Calculated properties

We ran SCAN0 on V substituting for Mo (site 1 of 2) in Zn3Mo2O9 in P21/m (1 in 4) (remark: doubtful: a label or description may not fit the structure that was computed) and found that its theoretical widest gap near the Fermi level is 4.031 eV.
We ran WC on Mo2V3Co in R-3m, rhombohedral and found that its density of states within about 0.4 eV of the Fermi level is 1.301 states/eV per atom.
We ran DFT (PBEsol) on Li at the Pd position in Co2PtPd in P4/mmm, tetragonal (25% Li) and found that its density of states within about 0.4 eV of the Fermi level is 1.187 states/eV per atom, its spin polarisation near the Fermi level is -64.71 %, its net spin moment of the cell is 16.65 μB and its largest spin moment on one atom is 1.871 μB.
When In at the Hg position (site 1 of 3) in Cd3Hg3S5Se in P1, triclinic (1 in 9) is calculated with PET-MAD-S 1.6 (machine-learned potential), the substitution energy is -1.28 eV.
We ran SCAN on Cd2Hg3SeTe4 in C2, monoclinic (remark: doubtful: it includes the strain energy of another functional's geometry) and found that its energy of mixing from Cd5SeTe4 and Hg5SeTe4 in the I-4 structure is 1.188 meV/atom.
When the (100) surface plane of LiO3 in Imm2, orthorhombic (5.4 Å film) is calculated with DFT (PBEsol), the ionization potential is 5.70 eV.
When Sr2Cu2SSeF2 in P4mm, tetragonal is calculated with DSH, the theoretical band gap is 3.39 eV.
When As at the N position (6-fold site) in Y4TaN5 in I4, tetragonal (1 in 20) is calculated with SCAN+rVV10 (remark: doubtful: it includes the strain energy of another functional's geometry), the substitution energy is 3.58 eV.
When Pt at the Pd position in Sr2PdSn3 in Fmmm, orthorhombic (1 in 4) is calculated with HSE06 hybrid DFT, the density of states within about 0.4 eV of the Fermi level is 0.371 states/eV per atom.
When Cd substituting for Ga in GaAl3Sb4 in P3m1 (1 in 4) is calculated with DFT-LDA (remark: doubtful: it includes the strain energy of another functional's geometry), the substitution energy is 0.66 eV.
When Sb at the Cu position in NaTl3Cu4Te2O12 in C2/m, monoclinic (1 in 8) is calculated with DFT (PBEsol) (remark: not the ground state), the substitution energy is -0.71 eV.
We ran r2SCAN meta-GGA on CsRbK4O2Cl2 in P4/m, tetragonal and found that its bulk modulus is 21 GPa.
When Nb at the Hf position in Hf2TiTaN in P4/mmm, tetragonal (1 in 12) is calculated with HSE06 hybrid DFT, the substitution energy is 0.23 eV.
When a (110)-oriented slab of Ti4AlSb (about 10 Å thick (on the ordered crystal's own axes), with Ta for the outermost Ti) is calculated with r2SCAN meta-GGA, the work function is 3.57 eV.
We ran r2SCAN meta-GGA on Ga2GeO5 in Cmcm, orthorhombic and found that its volume is 10.8 Å³ per atom.
We ran r2SCAN meta-GGA on the (100) surface plane of Y2RuF2 in I4/mmm, tetragonal (5.2 Å film) and found that its work function is 3.07 eV.
When a neutral Sb-on-In antisite (next to 1 As, 2 P and 1 Sb) in In8P6AsSb in Amm2 (32-atom cell) is calculated with r2SCAN meta-GGA, the theoretical widest gap near the Fermi level is 0.225 eV and the theoretical gap between filled and empty levels is 0.000 eV.
We ran MACE-MPA-0 (machine-learned potential) on Ta2Nb in I4/mmm, tetragonal and found that its elastic constant C44 is 21.29 GPa, its Poisson's ratio (Hill average) is 0.430, its longitudinal speed of sound in a polycrystal is 4.004 km/s, its transverse speed of sound in a polycrystal is 1.404 km/s and its elastic Debye temperature is 180.3 K.
We ran PET-OMAD-S (machine-learned potential) on KBaSb in P63/mmc, hexagonal (remark: without LO-TO splitting) and found that its top optical phonon is 131 cm⁻¹.
When the (100) surface of Cs2TlVSe4 in I-42m (12.7 Å film) is calculated with optPBE-vdW (remark: doubtful: it includes the strain energy of another functional's geometry), the surface energy is 0.26 J/m².
When Cl at the Te position (next to 4 Pb and 2 Sn) in Pb2Sn2SeTe3 in C2/m, monoclinic (8.33% Cl) is calculated with HSE06 hybrid DFT, the theoretical widest gap near the Fermi level is 0.538 eV and the theoretical gap between filled and empty levels is 0.000 eV.
When a neutral P vacancy (9-fold site) in NbCoP in P31m (27-atom cell, from the pure elements) is calculated with MACE-MPA-0 (machine-learned potential), the defect formation energy is 3.01 eV.
When Cu at the Zn position in Mg3ZnO4 in C2/c, monoclinic (1 in 4) is calculated with HSE06 hybrid DFT (remark: doubtful), the theoretical widest gap near the Fermi level is 2.978 eV.
When HgZn4S2Te3 in Cm, monoclinic is calculated with PET-OMat-S (machine-learned potential), the shear modulus (Hill average) is 22.12 GPa, the Young's modulus (Hill average) is 57.33 GPa, the Poisson's ratio (Hill average) is 0.296, the longitudinal speed of sound in a polycrystal is 3.672 km/s, the transverse speed of sound in a polycrystal is 1.978 km/s and the elastic Debye temperature is 220.0 K.
We ran HSE06 hybrid DFT on the (110) surface plane of PbCO2Cl in C2/m, monoclinic (16.6 Å film) and found that its electron affinity is 2.92 eV.
Measurements on undoped ZrSiO4 (I41/amd) find a band gap of 7.1 eV (estimate from synchrotron-excited luminescence spectra). We ran r2SCAN+D3(BJ) on B at the Si position in reidite (ZrSiO4) in I41/a, tetragonal (1 in 10) and found that its theoretical widest gap near the Fermi level is 4.351 eV and its theoretical gap between filled and empty levels is 0.000 eV.
We ran r2SCAN meta-GGA on Sc3Ir6Al2Ga19 in P1, triclinic (far pair) (remark: doubtful: the cells may differ in a second way, such as a distortion that only some of them made, so their differences needn't come from the stated change) and found that its interaction energy of the pair (negative for attraction) is -0.294 eV.
We ran DFT (PBEsol) on the (101) surface plane of Mg5Pd4In4 in I4/m, tetragonal (9.9 Å film) and found that its work function is 3.77 eV.
When the (110) surface plane of RhNiCu4 in P4/mmm, tetragonal (7.3 Å film) is calculated with r2SCAN meta-GGA, the work function is 4.79 eV.
When a two-dimensional (2D) nanosheet of Zr2TiS6 in C2/m, monoclinic (1 layer) is calculated with r2SCAN+D3(BJ), the ionization potential is 6.57 eV.
When a neutral Zn vacancy in Zn2Ga in I4/mmm (27-atom cell, Ga-rich) is calculated with r2SCAN meta-GGA, the defect formation energy is 0.45 eV.
When Rh3NiAl6 in P3m1, trigonal is calculated with r2SCAN meta-GGA, the volume is 14.9 Å³ per atom.